First-principles data

r²SCAN run on NdVO4 (I41/amd) finished: cell length a = 7.362 Å, c-axis length = 6.437 Å [lab value: a = 7.331, c = 6.436 Å (zircon, powder XRD Rietveld)]
optB86b-vdW run on Ni3B (trinickel boride) (#62) finished: cell length a = 5.155 Å, cell parameter along the b axis = 6.598 Å, c-axis length = 4.374 Å [lab value: a = 5.227, b = 6.613, c = 4.39 Å (powder XRD, on the paper's own axes)]
optB86b-vdW run on α-cesium chloride (#221) finished: cell length a = 4.089 Å [lab value: a = 4.118 Å (CsCl type)]
optB86b-vdW run on alpha-lithium metaborate finished: cell length a = 5.879 Å, cell parameter along the b axis = 4.381 Å, c-axis length = 6.369 Å, beta = 115.83 ° [lab value: a = 5.853, b = 4.346 Å (monoclinic, infinite BO2 chains, single crystal, P2_1/c setting, single-crystal XRD, on the paper's own axes)]
revPBE+D3 run on Fe3P (triiron phosphide) (#82) finished: cell length a = 8.901 Å, c-axis length = 4.315 Å [lab value: a = 9.108, c = 4.455 Å (body-centred tetragonal, X-ray diffraction)]
revTPSS run on Ru2VSi (Fm-3m) finished: cell length a = 5.879 Å
PBE+D3 run on HoNiSb (#216) finished: cell length a = 6.254 Å [lab value: a = 6.262 Å (powder)]
SCAN run on perovskite neodymium gallate finished: cell length a = 5.513 Å, cell parameter along the b axis = 7.715 Å, c-axis length = 5.426 Å [lab value: a = 5.495, b = 7.687, c = 5.418 Å (diffraction, on the paper's own axes)]
r²SCAN0 run on GdIn3 (Pm-3m) finished: cell length a = 4.626 Å [lab value: a = 4.61 Å (AuCu3 type, X-ray diffraction)]
revTPSS run on MnP-type nickel monosilicide (#62) finished: cell length a = 5.101 Å, cell parameter along the b axis = 3.348 Å, c-axis length = 5.484 Å [lab value: a = 5.15, b = 3.35, c = 5.6 Å (powder, X-ray diffraction, on the paper's own axes)]
rVV10 run on RbCu2VS4 (Ama2) finished: cell length a = 7.377 Å, cell parameter along the b axis = 18.129 Å, c-axis length = 5.438 Å [lab value: a = 7.382, b = 18.187, c = 5.413 Å (293 K, diffraction, on the paper's own axes)]
MS2 run on LiClO4 (lithium perchlorate) (#62) finished: cell length a = 8.625 Å, cell parameter along the b axis = 6.833 Å, c-axis length = 4.848 Å [lab value: a = 8.645, b = 6.851, c = 4.825 Å (173 K, diffraction, on the paper's own axes)]
vdW-DF2 run on α-InCl (P213) finished: cell length a = 13.055 Å [lab value: a = 12.368 Å (cubic)]
optB86b-vdW run on GdFe3(BO3)4 (gadolinium iron borate) (#155) finished: cell length a = 9.606 Å, c-axis length = 7.578 Å [lab value: a = 9.52, c = 7.544 Å (trigonal huntite type, single crystal, 293 K, hexagonal setting, single-crystal X-ray diffraction)]
MS2 run on CsBiGeS4 (#14) finished: cell length a = 6.605 Å, cell parameter along the b axis = 6.923 Å, c-axis length = 19.339 Å, beta = 112.10 °
r²SCAN run on Na2MnGe2Se6 (I4/mcm) finished: cell length a = 7.872 Å, c-axis length = 19.110 Å [lab value: a = 7.772, c = 19.077 Å (153 K, diffraction)]
BLYP run on CdCl2-type CoCl2 (R-3m) (remark: it relaxed far from the starting structure) finished: cell length a = 3.649 Å, c-axis length = 29.403 Å [lab value: a = 3.544 Å (CdCl2 type)]
r²SCAN+D4 run on β-tungsten oxide (W10O29) finished: cell length a = 12.051 Å, cell parameter along the b axis = 3.773 Å, c-axis length = 23.663 Å, beta = 94.39 ° [lab value: a = 12.08, b = 3.782, c = 23.62 Å (polycrystal, powder X-ray diffraction, on the paper's own axes)]
RPBE run on Ruddlesden-Popper Ba3Zr2S7 (#136) finished: cell length a = 7.221 Å, c-axis length = 25.714 Å [lab value: a = 7.056, c = 25.371 Å (153 K, diffraction)]
r²SCAN run on Mo5Ge3 (#193) finished: cell length a = 7.427 Å, c-axis length = 5.122 Å
RPBE run on α-MoO3 (Pnma) (remark: it relaxed far from the starting structure) finished: cell length a = 18.209 Å, cell parameter along the b axis = 3.659 Å, c-axis length = 4.037 Å [lab value: a = 3.958, b = 13.864, c = 3.698 Å (orthorhombic layered alpha, powder XRD, on the paper's own axes)]
r²SCAN run on BaIn2O4 (#14) finished: cell length a = 10.427 Å, cell parameter along the b axis = 5.849 Å, c-axis length = 14.484 Å, beta = 110.07 °
r²SCAN+rVV10 run on Li2ZnGe (#216) finished: cell length a = 6.076 Å [lab value: a = 6.123 Å (cubic, single crystal, 298 K, single-crystal X-ray diffraction)]
GGA-PBEsol run on cubic praseodymium dihydride finished: cell length a = 5.500 Å [lab value: a = 5.518 Å]